Relaxed structures from a DFT study of interstitial N in HfSiO4 (I41/amd)

They can include metastable forms and reference structures, such as a clean host or a free molecule. Learned potentials proposed many of the starting structures, and made any amorphous part.

A periodic cell (Hf42NO168Si42, charge +4, atomic moments summing to 0.9 μB), relaxed in r2SCAN with forces of up to 0.15 eV/Å left:
253
Lattice="-13.1625 0 5.9708 -6.5812 -13.1625 0 3.2906 3.2906 14.927" pbc="T T T"
O -4.466 -8.24 0.306
Si -3.285 -4.948 0.742
O -6.793 -10.226 1.086
O -6.357 -12.759 1.276
O -3.285 -6.168 1.819
O -3.28 -3.731 1.825
O -9.878 -12.712 1.896
Si -7.887 -10.207 2.244
Si -6.584 -4.918 2.247
Hf -3.31 -1.689 2.25
O -5.383 -8.218 2.591
O -1.199 -1.641 2.622
O -5.361 -1.638 2.669
O -7.809 -8.609 2.767
O -11.933 -11.482 3.306
O -7.804 -4.925 3.321
O -5.365 -4.944 3.319
O -7.862 -11.316 3.394
Hf -3.287 -4.959 3.734
Si -6.586 -1.64 3.742
Si -6.462 -8.273 3.781
Hf -9.871 -4.884 3.758
Hf -9.976 -11.615 3.883
O -9.945 -9.471 4.101
O -9.847 -7.028 4.122
O -3.297 -7.038 4.127
O -3.275 -2.883 4.141
O -9.885 -2.839 4.164
O -3.271 -0.466 4.183
O -13.165 -9.465 4.809
O -6.417 -9.516 4.807
O -13.162 -7.034 4.804
O -6.62 -7.036 4.776
O -6.582 -2.86 4.816
O -6.574 -0.422 4.82
O -0.039 -0.371 4.79
Hf -13.211 -11.528 5.246
Si -9.865 -8.262 5.207
Hf -13.163 -4.988 5.197
Hf -6.581 -4.922 5.221
Si -9.881 -1.625 5.245
Si -3.278 -1.698 5.254
Hf -6.651 -11.519 5.372
O -15.265 -11.504 5.633
O -11.09 -4.946 5.635
O -8.661 -4.936 5.633
O -4.509 -4.95 5.627
O -2.075 -4.948 5.626
O -11.117 -11.559 5.682
O -17.724 -11.493 5.69
O -8.701 -11.537 5.696
O -8.627 -8.295 6.261
O -15.21 -8.25 6.308
O -11.07 -8.239 6.295
O -4.515 -8.211 6.296
O -4.501 -1.67 6.314
O -2.059 -1.663 6.321
O -11.1 -1.643 6.337
O -8.655 -1.647 6.316
Si -16.464 -11.516 6.722
Hf -13.135 -8.25 6.722
Si -9.873 -4.952 6.719
Si -3.291 -4.945 6.708
Hf -13.184 -1.827 6.675
Hf -6.562 -1.658 6.724
Si -9.911 -11.535 6.787
Hf -6.572 -8.209 6.756
O -13.152 -10.319 7.136
O -13.155 -6.191 7.124
O -6.59 -6.154 7.114
O -13.147 -3.776 7.136
O -6.584 -3.726 7.122
O -6.588 0.418 7.143
O -6.597 -10.316 7.158
O -0.004 0.434 7.158
O -16.444 -10.319 7.828
O -9.889 -10.304 7.827
O -9.861 -6.171 7.79
O -3.292 -6.16 7.784
O -9.88 -3.731 7.797
O -3.29 -3.728 7.79
O -9.841 0.419 7.795
O -3.3 0.409 7.837
Si -13.11 -11.531 8.216
Hf -16.408 -8.222 8.207
Hf -9.866 -8.233 8.223
Hf -3.282 -8.227 8.193
Si -13.156 -5 8.222
Si -6.585 -4.94 8.206
Hf -9.796 -1.68 8.214
Hf -3.282 -1.659 8.236
Si 0 1.639 8.261
N -12.502 0.503 8.395
O -14.366 -8.253 8.631
O -11.935 -8.243 8.622
O -7.79 -8.222 8.618
O -5.367 -8.221 8.621
O -7.774 -1.652 8.632
O -5.354 -1.65 8.629
O -1.203 -1.645 8.632
O -11.934 -1.636 8.668
O -18.535 -11.675 8.858
O -14.324 -11.522 9.308
O -11.917 -11.526 9.308
O -14.377 -4.963 9.286
O -11.94 -4.956 9.292
O -7.799 -4.937 9.288
O -5.369 -4.944 9.282
O -1.217 1.643 9.32
O 1.221 1.648 9.318
Hf -16.278 -11.525 9.71
Si -13.145 -8.244 9.709
Si -6.579 -8.22 9.709
Hf -9.863 -4.951 9.71
Hf -3.293 -4.93 9.67
Si -13.204 -1.636 9.734
Si -6.557 -1.646 9.718
Si 0.012 -1.641 9.714
Hf -3.276 1.643 9.746
O -16.475 -9.463 10.111
O -9.851 -9.439 10.134
O -9.862 -7.013 10.12
O -3.284 -6.999 10.098
O -9.863 -2.857 10.107
O -3.285 -2.858 10.118
O -9.865 -0.425 10.101
O -3.282 -0.426 10.134
O -13.149 -9.458 10.789
O -6.577 -9.434 10.793
O -13.153 -7.022 10.78
O -6.581 -7.008 10.796
O -13.179 -2.851 10.79
O -6.573 -2.861 10.795
O -6.571 -0.425 10.792
O 0.018 -0.425 10.794
Si -16.453 -8.241 11.195
Si -9.862 -8.222 11.209
Si -3.284 -8.217 11.16
Hf -13.157 -4.954 11.195
Hf -6.577 -4.927 11.193
Si -9.874 -1.643 11.194
Si -3.283 -1.643 11.204
Hf -6.537 1.642 11.234
Hf 0.009 1.644 11.221
O -17.692 -11.541 11.507
O -15.242 -11.517 11.602
O -11.08 -4.928 11.604
O -8.642 -4.941 11.616
O -4.506 -4.908 11.588
O -2.061 -4.913 11.575
O -4.488 1.657 11.633
O -2.059 1.656 11.632
O 2.079 1.686 11.639
O -15.236 -8.243 12.265
O -11.078 -8.222 12.289
O -8.647 -8.21 12.299
O -4.489 -8.206 12.263
O -11.103 -1.636 12.257
O -8.66 -1.639 12.275
O -4.498 -1.637 12.289
O -2.067 -1.63 12.284
Si -3.278 -4.89 12.629
Si -16.497 -11.521 12.653
Hf -13.156 -8.231 12.685
Hf -6.588 -8.226 12.661
Si -9.866 -4.928 12.685
Hf -13.159 -1.675 12.725
Hf -6.58 -1.643 12.691
Hf 0.006 -1.647 12.688
Si -3.271 1.672 12.709
O -13.156 -10.303 13.106
O -6.599 -10.29 13.116
O -13.16 -6.157 13.088
O -13.159 -3.727 13.093
O -6.574 -3.721 13.116
O -6.576 0.433 13.11
O 0.006 0.43 13.117
O -6.51 -6.167 13.152
O -16.504 -10.302 13.73
O -3.264 -6.104 13.718
O -3.251 -3.687 13.736
O -9.912 0.434 13.742
O -9.853 -10.28 13.79
O -9.868 -6.138 13.776
O -9.868 -3.712 13.767
O -3.278 0.456 13.787
Hf -3.277 -8.154 14.073
Hf -9.883 -8.211 14.19
Si -13.17 -4.945 14.169
Si -6.542 -4.925 14.202
Hf -9.869 -1.633 14.175
Hf -3.286 -1.586 14.17
Si -0.007 1.648 14.186
Si -6.583 1.65 14.192
O -5.293 -8.388 14.606
O -14.376 -8.233 14.583
O -11.941 -8.222 14.596
O -7.769 -8.179 14.638
O -1.218 -1.658 14.602
O -11.94 -1.647 14.594
O -7.795 -1.624 14.596
O -5.355 -1.624 14.604
O -14.381 -4.939 15.245
O -11.954 -4.935 15.25
O -7.774 -4.947 15.289
O -5.337 -4.849 15.315
O -7.807 1.654 15.263
O -5.368 1.656 15.273
O -1.206 1.658 15.288
O 1.22 1.656 15.267
Hf -3.188 -4.824 15.53
Si -6.534 -8.34 15.634
Hf -9.911 -4.924 15.646
Si -13.164 -8.222 15.666
Si -6.578 -1.589 15.667
Hf -9.871 1.651 15.671
Hf -3.3 1.663 15.689
O -16.447 -9.439 16.067
O -9.861 -9.431 16.096
O -9.869 -6.994 16.093
O -9.858 -2.86 16.083
O -3.325 -2.868 16.112
O -9.866 -0.417 16.088
O -3.28 -0.421 16.089
O -13.163 -7.008 16.748
O -6.197 -6.996 16.651
O -13.162 -9.43 16.76
O -13.155 -2.858 16.759
O -6.586 -2.812 16.762
O -6.584 -0.399 16.769
Hf -13.167 -4.929 17.144
Si -9.878 -8.213 17.165
Hf -6.726 -4.775 17.166
Si -9.865 -1.64 17.16
Hf -6.586 1.668 17.176
O -11.1 -4.948 17.567
O -8.686 -4.938 17.573
O -8.653 1.681 17.602
O -4.51 1.658 17.59
O -15.24 -8.215 18.236
O -11.075 -1.652 18.248
O -8.648 -1.654 18.246
O -11.082 -8.229 18.255
Hf -13.15 -8.219 18.633
Si -9.908 -4.96 18.661
Si -9.866 1.683 18.68
O -13.154 -6.163 19.062
O -13.136 -3.722 19.067
O -6.594 2.888 19.1
O -9.874 0.427 19.739
O -9.858 2.875 19.815
Si -13.111 -4.943 20.13
O -11.935 -1.649 20.567

A periodic cell (Hf16NO64Si16, charge -3), relaxed in r2SCAN with forces of up to 0.27 eV/Å left:
97
Lattice="6.5812 -6.5812 5.9708 6.5812 6.5812 5.9708 -6.5812 -6.5812 5.9708" pbc="T T T"
O -1.228 -1.638 2.657
O 1.209 -1.627 2.665
Si -0.015 -1.637 3.734
Hf 3.368 1.665 3.708
O 3.307 -2.823 4.146
O 3.255 -0.409 4.144
O -0.038 -2.867 4.785
O 0.018 -0.456 4.845
Si 3.27 -1.616 5.229
Hf -0.029 -4.925 5.254
O -4.548 -4.97 5.642
O -2.131 -4.98 5.601
O 4.427 -4.952 5.628
O 2.075 -4.885 5.563
O 4.466 1.633 5.63
O 2.041 1.647 5.658
O 2.049 -1.714 6.302
O 4.463 -1.573 6.316
Si -3.319 -4.938 6.706
Hf -0.046 -1.683 6.726
Hf 6.519 -1.663 6.746
Si 3.262 1.624 6.726
Hf 6.558 4.92 6.721
Si 3.178 -4.774 6.835
O 6.549 -6.163 7.143
O 0.05 -6.113 7.085
O -0.263 -3.701 7.075
O 6.639 -3.735 7.142
O 6.578 0.42 7.165
O 6.547 2.898 7.195
O 4.034 -3.653 7.738
O -3.285 -6.154 7.784
O 3.335 -6.171 7.759
O -3.33 -3.698 7.756
O 3.26 0.4 7.799
O 3.279 2.851 7.806
O 1.898 -4.17 7.894
Hf -3.302 -8.22 8.217
Hf 3.277 -8.186 8.226
Si 0.252 -4.879 8.222
Si 6.575 -4.948 8.242
Hf 3.263 -1.795 8.191
Si 6.563 1.649 8.22
O -1.226 -8.19 8.615
O 1.157 -1.62 8.616
O 5.348 -1.58 8.65
O 7.781 -1.65 8.64
O 1.197 -8.234 8.668
O -1.268 -1.629 8.654
O -1.214 -4.829 9.223
O 7.84 -4.935 9.273
O 5.339 1.625 9.293
O 7.78 1.652 9.29
O 5.429 -5.033 9.379
N 1.104 -5.437 9.578
Hf 3.07 -4.956 9.629
Si -0.036 -8.228 9.733
Si -0.037 -1.646 9.715
Si 6.563 -1.635 9.715
Hf 3.258 1.607 9.695
Hf 9.852 1.648 9.766
O 3.266 -9.465 10.139
O 3.337 -7.035 10.116
O 3.204 -2.884 10.109
O 9.84 -2.859 10.12
O 3.252 -0.459 10.113
O 9.832 -0.443 10.127
O -0.032 -9.493 10.767
O -0.005 -2.851 10.801
O 6.569 -2.849 10.793
O -0.033 -0.431 10.795
O 6.577 -0.425 10.792
O -0.212 -7.132 10.91
Hf -0.083 -11.527 11.229
Si 3.262 -8.23 11.198
Hf 0.011 -5.01 11.17
Hf 6.55 -4.944 11.189
Si 3.257 -1.666 11.188
Si 9.847 -1.651 11.207
O 2.068 -4.869 11.732
O 4.538 -4.919 11.691
O 2.031 -8.201 12.263
O 4.466 -8.206 12.289
O 4.489 -1.663 12.256
O 8.638 -1.654 12.294
O 11.071 -1.672 12.272
O 2.061 -1.649 12.291
Si 3.314 -4.916 12.733
Hf 6.569 -1.602 12.705
O 6.559 -6.155 13.117
O 6.579 -3.694 13.138
O 3.284 -6.148 13.804
O 3.314 -3.698 13.819
Hf 3.258 -8.216 14.182
Si 6.564 -4.934 14.187
O 7.776 -4.955 15.267
O 5.346 -4.948 15.268

A periodic cell (Hf16NO64Si16, charge -1), relaxed in r2SCAN with forces of up to 0.16 eV/Å left:
97
Lattice="6.5812 -6.5812 5.9708 6.5812 6.5812 5.9708 -6.5812 -6.5812 5.9708" pbc="T T T"
O 1.222 -1.624 2.641
O -1.221 -1.618 2.654
Si 0.008 -1.612 3.718
Hf 3.292 1.695 3.732
O 3.245 -0.397 4.133
O 3.307 -2.828 4.156
O 0.014 -2.826 4.798
O 0.01 -0.395 4.799
Hf -0.009 -4.898 5.229
Si 3.314 -1.602 5.227
O -4.516 -4.916 5.636
O -2.087 -4.876 5.647
O 2.069 -4.915 5.634
O 4.497 -4.911 5.642
O 2.061 1.677 5.641
O 4.481 1.753 5.628
O 2.086 -1.601 6.299
O 4.508 -1.622 6.336
Si -3.305 -4.901 6.723
Si 3.28 -4.906 6.719
Hf 0.023 -1.608 6.706
Hf 6.633 -1.629 6.747
Si 3.283 1.697 6.713
Hf 6.588 4.948 6.706
O -0.057 -6.106 7.15
O 6.57 -6.139 7.133
O 0.051 -3.672 7.09
O 6.587 -3.711 7.127
O 6.573 2.897 7.143
O 6.488 0.459 7.18
O -3.27 -6.121 7.795
O 3.279 -6.119 7.801
O -3.336 -3.687 7.799
O 3.273 -3.69 7.798
O 3.294 0.477 7.793
O 3.269 2.904 7.803
Hf -3.264 -8.2 8.207
Hf 3.277 -8.187 8.212
Si -0.029 -4.86 8.198
Si 6.573 -4.922 8.209
Hf 3.303 -1.607 8.201
Si 6.553 1.69 8.222
O -1.195 -8.343 8.542
O 1.201 -8.206 8.576
O -1.205 -1.625 8.625
O 1.225 -1.61 8.618
O 7.797 -1.598 8.64
O 5.351 -1.618 8.66
O -1.27 -4.668 9.212
O 1.188 -4.911 9.276
O 5.353 -4.904 9.285
O 7.789 -4.909 9.288
O 5.348 1.712 9.316
O 7.786 1.674 9.289
Si 0.004 -8.161 9.712
Hf 3.271 -4.898 9.712
Si 0.013 -1.625 9.707
Si 6.577 -1.606 9.718
Hf 3.276 1.686 9.705
Hf 9.865 1.685 9.698
O 3.277 -9.405 10.116
O 3.322 -6.975 10.133
O 3.287 -2.821 10.103
O 9.84 -2.808 10.111
O 3.28 -0.384 10.112
O 9.885 -0.385 10.114
O -0.819 -6.791 10.405
O -0.083 -9.432 10.762
O 0.041 -2.828 10.795
O 6.59 -2.829 10.785
O -0.004 -0.395 10.773
O 6.578 -0.386 10.79
N 0.618 -7.06 10.97
Hf -0.014 -11.471 11.191
Si 3.316 -8.2 11.205
Hf 0.003 -4.979 11.185
Hf 6.581 -4.905 11.19
Si 3.284 -1.607 11.183
Si 9.87 -1.599 11.196
O 4.516 -4.902 11.615
O 2.095 -4.821 11.607
O 4.504 -1.61 12.249
O 2.15 -8.279 12.338
O 4.547 -8.197 12.268
O 2.082 -1.603 12.275
O 8.654 -1.593 12.269
O 11.086 -1.614 12.272
Si 3.293 -4.891 12.687
Hf 6.572 -1.627 12.708
O 6.584 -6.132 13.101
O 6.596 -3.716 13.075
O 3.275 -6.122 13.752
O 3.291 -3.689 13.781
Hf 3.307 -8.203 14.186
Si 6.574 -4.91 14.175
O 5.351 -4.928 15.244
O 7.787 -4.898 15.257

A periodic cell (Hf16NO64Si16, charge +5), relaxed in r2SCAN with forces of up to 0.28 eV/Å left:
97
Lattice="6.5812 -6.5812 5.9708 6.5812 6.5812 5.9708 -6.5812 -6.5812 5.9708" pbc="T T T"
O 1.162 -1.706 2.56
Si 0.223 -1.602 3.84
Hf 3.369 1.53 3.868
O 3.263 -2.899 4.104
O 3.211 -0.49 4.163
O -0.071 -2.85 4.762
O 0.196 -0.373 4.851
Hf 0.011 -4.956 5.21
Si 3.253 -1.722 5.22
O -4.57 -5.122 5.644
O 2.086 -4.931 5.616
O 4.55 -4.971 5.677
O -2.099 -4.908 5.67
O 4.544 1.563 5.667
O 2.126 1.652 5.697
O 2.058 -1.748 6.314
O 4.481 -1.701 6.274
Hf 6.494 -1.586 6.583
Hf 6.657 4.713 6.56
Si -3.335 -5.072 6.679
Si 3.287 -4.97 6.707
Hf 0.021 -1.652 6.758
Si 3.342 1.614 6.771
O -0.018 -6.157 7.089
O -0.012 -3.717 7.108
O 6.76 -3.701 7.051
O 6.645 0.383 7.136
O 6.515 2.805 7.136
O 6.313 -6.328 7.305
O -3.687 -3.748 7.72
O 3.244 -6.219 7.763
O 3.317 -3.796 7.84
O 3.304 0.392 7.819
O 3.359 2.839 7.835
O -3.293 -6.166 7.853
Hf -3.271 -8.278 8.175
Hf 3.102 -8.281 8.206
Si -0.047 -4.942 8.168
Si 7.855 -3.687 8.207
Hf 3.291 -1.68 8.204
Si 6.587 1.586 8.227
N 5.657 -6.366 8.344
O 5.403 -1.638 8.543
O -1.258 -8.21 8.585
O 1.146 -8.223 8.574
O -1.177 -1.633 8.619
O 1.238 -1.627 8.627
O 7.814 -2.071 8.716
O 5.381 -7.644 8.766
O 5.353 -5.401 9.015
O 1.149 -4.972 9.28
O -1.257 -4.92 9.254
O 5.379 1.59 9.31
O 7.814 1.636 9.278
O 7.82 -4.779 9.37
Si -0.062 -8.214 9.655
Hf 3.113 -4.958 9.698
Si 6.484 -1.701 9.727
Si 0.037 -1.617 9.704
Hf 3.305 1.603 9.703
Hf 9.869 1.634 9.694
O 3.284 -9.439 10.111
O 3.187 -7.024 10.104
O 3.319 -2.901 10.095
O 9.981 -2.909 10.085
O 3.335 -0.463 10.094
O 9.885 -0.474 10.112
O -0.033 -9.422 10.73
O -0.053 -7.004 10.739
O 0.032 -2.895 10.732
O 6.642 -0.467 10.736
O 6.406 -2.927 10.77
O -0.002 -0.445 10.84
Hf -0.013 -11.453 11.107
Si 3.255 -8.226 11.209
Hf 0.006 -4.977 11.179
Si 3.317 -1.676 11.163
Si 9.915 -1.711 11.201
Hf 6.669 -4.914 11.334
O 4.529 -4.993 11.499
O 2.067 -4.927 11.602
O 2.087 -1.672 12.235
O 8.649 -1.747 12.238
O 2.053 -8.197 12.319
O 4.502 -8.221 12.279
O 11.112 -1.702 12.34
O 4.505 -1.632 12.262
Si 3.338 -4.938 12.632
Hf 6.55 -1.639 12.662
O 6.583 -6.149 13.128
O 6.59 -3.72 13.109
O 3.341 -3.732 13.716
O 3.317 -6.14 13.752
Hf 3.428 -8.105 14.181
Si 6.586 -4.93 14.198
O 5.369 -4.937 15.27
O 7.802 -4.91 15.269

A periodic cell (Hf42NO168Si42, charge +5), relaxed in r2SCAN with forces of up to 0.12 eV/Å left:
253
Lattice="-13.1625 0 5.9708 -6.5812 -13.1625 0 3.2906 3.2906 14.927" pbc="T T T"
O -4.54 -8.161 0.388
Si -3.289 -4.904 0.736
O -6.413 -10.255 1.081
O -6.825 -12.897 1.35
O -9.915 -12.753 1.804
O -3.294 -6.121 1.833
O -3.279 -3.7 1.833
Si -5.32 -10.243 2.241
Si -6.576 -4.919 2.234
Hf -3.481 -1.656 2.24
N -0.904 0.223 2.389
O -7.786 -8.211 2.587
O -5.429 -1.654 2.647
O -5.369 -8.637 2.756
O -1.178 -1.05 2.815
O -7.803 -11.973 3.054
O -12.02 -11.519 3.327
O -7.789 -4.945 3.314
O -5.353 -4.908 3.306
O -5.341 -11.342 3.4
Hf -10.065 -11.499 3.741
Hf -9.87 -4.942 3.721
Si -6.644 -1.643 3.741
Si -6.703 -8.271 3.772
Hf -3.292 -4.912 3.753
O -9.847 -9.457 4.141
O -9.868 -7.028 4.123
O -3.323 -7.04 4.11
O -9.861 -2.87 4.139
O -3.209 -2.807 4.098
O -3.378 -0.406 4.127
O -13.183 -9.476 4.816
O -6.753 -9.508 4.808
O -13.175 -7.06 4.809
O -6.528 -7.033 4.764
O -6.597 -2.861 4.807
O -6.602 -0.425 4.811
O 0.211 -0.349 4.853
Si -9.859 -8.229 5.219
Hf -13.164 -5.03 5.185
Hf -6.589 -4.926 5.209
Si -9.827 -1.651 5.201
Si -3.268 -1.615 5.221
Hf -13.211 -11.531 5.256
Hf -6.491 -11.486 5.393
O -8.631 -11.549 5.533
O -17.77 -11.702 5.645
O -11.094 -11.502 5.632
O -8.663 -4.962 5.621
O -11.107 -4.945 5.638
O -4.504 -4.908 5.609
O -2.082 -4.931 5.612
O -15.292 -11.486 5.686
O -15.266 -8.266 6.33
O -4.53 -8.303 6.251
O -11.08 -8.249 6.288
O -8.64 -8.203 6.295
O -4.486 -1.663 6.289
O -11.056 -1.648 6.281
O -8.64 -1.641 6.313
O -2.031 -1.588 6.271
Hf -13.066 -1.862 6.555
Si -16.533 -11.655 6.676
Si -9.826 -11.523 6.676
Hf -13.123 -8.262 6.696
Si -9.877 -4.962 6.704
Si -3.294 -4.929 6.702
Hf -6.55 -1.659 6.716
Hf -6.582 -8.202 6.753
O -13.174 -10.316 7.13
O -13.161 -6.192 7.114
O -6.579 -6.152 7.099
O -6.594 -3.724 7.109
O -6.59 0.421 7.124
O -6.545 -10.31 7.163
O -13.211 -3.756 7.154
O 0.017 0.441 7.173
O -16.874 -10.322 7.7
O -9.811 -10.307 7.754
O -9.879 -6.169 7.791
O -3.31 -6.157 7.76
O -9.877 -3.733 7.775
O -3.278 -3.708 7.776
O -3.254 0.429 7.759
O -9.883 0.42 7.858
Si -13.148 -11.532 8.21
Hf -9.856 -8.24 8.205
Hf -3.287 -8.225 8.191
Hf -16.317 -8.095 8.202
Si -13.169 -5.003 8.216
Si -6.59 -4.938 8.191
Hf -9.799 -1.708 8.207
Hf -3.283 -1.638 8.21
Si 0.022 1.646 8.271
O -11.931 -8.259 8.604
O -14.347 -8.239 8.611
O -7.784 -8.237 8.616
O -5.365 -8.228 8.609
O -11.966 -1.677 8.552
O -7.784 -1.651 8.627
O -5.356 -1.64 8.607
O -1.202 -1.644 8.631
O -14.395 -11.504 9.261
O -11.936 -11.529 9.281
O -14.392 -4.983 9.281
O -11.953 -4.954 9.282
O -7.808 -4.946 9.269
O -5.374 -4.936 9.26
O -1.203 1.649 9.319
O 1.239 1.644 9.327
Si -13.123 -8.254 9.704
Si -6.573 -8.235 9.705
Hf -9.872 -4.978 9.698
Hf -3.305 -4.92 9.664
Si -6.558 -1.646 9.704
Si 0.005 -1.643 9.731
Hf -3.268 1.644 9.685
Hf -16.349 -11.621 9.847
Si -12.906 -1.592 9.834
O -16.381 -9.48 10.058
O -9.868 -9.457 10.099
O -9.877 -7.032 10.109
O -3.307 -6.994 10.085
O -9.888 -2.887 10.098
O -3.289 -2.846 10.1
O -9.902 -0.482 10.148
O -3.279 -0.417 10.097
O -13.215 -2.848 10.732
O -13.157 -9.468 10.774
O -6.574 -9.445 10.795
O -13.154 -7.029 10.768
O -6.587 -7.016 10.775
O -6.574 -2.862 10.775
O -6.58 -0.423 10.771
O 0.011 -0.427 10.808
Si -16.453 -8.273 11.168
Si -9.881 -8.248 11.188
Si -3.317 -8.207 11.154
Hf -13.163 -4.979 11.19
Hf -6.6 -4.938 11.168
Si -9.866 -1.712 11.225
Si -3.286 -1.63 11.183
Hf -6.515 1.633 11.213
Hf 0.012 1.644 11.233
O -15.199 -11.573 11.636
O -11.102 -4.941 11.597
O -8.672 -4.95 11.594
O -4.532 -4.908 11.564
O -2.087 -4.906 11.58
O -4.479 1.652 11.6
O -2.047 1.656 11.624
O 2.083 1.673 11.631
O -17.607 -11.52 11.663
O -15.246 -8.239 12.251
O -11.097 -8.246 12.269
O -8.666 -8.246 12.27
O -4.519 -8.204 12.265
O -11.098 -1.707 12.284
O -8.65 -1.674 12.285
O -4.503 -1.621 12.263
O -2.075 -1.626 12.274
Si -3.318 -4.884 12.62
Hf -13.166 -8.241 12.686
Hf -6.619 -8.228 12.667
Si -9.885 -4.948 12.679
Hf -6.573 -1.658 12.685
Hf -0.002 -1.65 12.695
Si -3.269 1.665 12.684
Hf -13.152 -1.665 12.776
Si -9.812 1.622 12.751
O -13.162 -10.314 13.096
O -13.176 -6.157 13.079
O -6.596 -6.17 13.087
O -13.173 -3.726 13.08
O -6.611 -3.73 13.087
O -6.561 0.418 13.099
O 0.053 0.432 13.14
O -6.533 -10.291 13.155
O -3.326 -6.099 13.711
O -3.332 -3.686 13.731
O -16.411 -10.31 13.791
O -9.87 -10.294 13.776
O -9.889 -6.164 13.759
O -9.878 -3.737 13.767
O -9.856 0.4 13.8
O -3.293 0.45 13.765
Hf -3.324 -8.132 14.058
Hf -9.89 -8.223 14.173
Si -13.178 -4.945 14.168
Si -6.639 -4.95 14.153
Hf -9.853 -1.673 14.206
Hf -3.291 -1.591 14.154
Si -6.588 1.633 14.176
Si 0.046 1.645 14.223
O -14.389 -8.222 14.577
O -11.959 -8.228 14.588
O -7.788 -8.201 14.585
O -7.788 -1.655 14.592
O -5.35 -1.662 14.594
O -11.944 -1.65 14.614
O -1.218 -1.626 14.597
O -5.31 -8.225 14.657
O -5.41 -4.954 15.227
O -14.393 -4.937 15.243
O -7.823 -4.964 15.266
O -11.967 -4.938 15.252
O -7.797 1.628 15.262
O -5.375 1.644 15.257
O -1.211 1.635 15.271
O 1.251 1.623 15.358
Hf -3.399 -4.83 15.529
Hf -3.336 1.652 15.647
Si -13.18 -8.223 15.661
Si -6.588 -8.219 15.666
Hf -9.907 -4.949 15.659
Si -6.573 -1.651 15.668
Hf -9.859 1.64 15.696
O -9.897 -9.452 16.094
O -16.465 -9.437 16.078
O -9.908 -7.019 16.086
O -9.874 -2.88 16.086
O -3.248 -2.873 16.107
O -9.864 -0.436 16.115
O -3.301 -0.424 16.073
O -13.188 -9.438 16.748
O -6.575 -2.875 16.743
O -13.183 -7.013 16.755
O -6.563 -7.045 16.798
O -13.168 -2.863 16.771
O -6.583 -0.441 16.755
Hf -6.589 1.637 17.148
Si -9.947 -8.231 17.158
Hf -13.185 -4.934 17.156
Hf -6.63 -4.923 17.155
Si -9.871 -1.667 17.168
O -11.118 -4.966 17.581
O -8.672 -4.975 17.583
O -4.54 1.647 17.571
O -8.645 1.688 17.592
O -15.275 -8.195 18.229
O -11.135 -8.23 18.266
O -11.082 -1.68 18.259
O -8.655 -1.693 18.251
Hf -13.192 -8.235 18.614
Si -9.899 -4.981 18.647
Si -9.861 1.684 18.653
O -13.248 -6.181 19.116
O -13.177 -3.731 19.089
O -6.553 2.867 19.068
O -9.832 0.408 19.697
O -9.877 2.859 19.803
Si -13.21 -4.942 20.169
O -11.935 -1.654 20.574
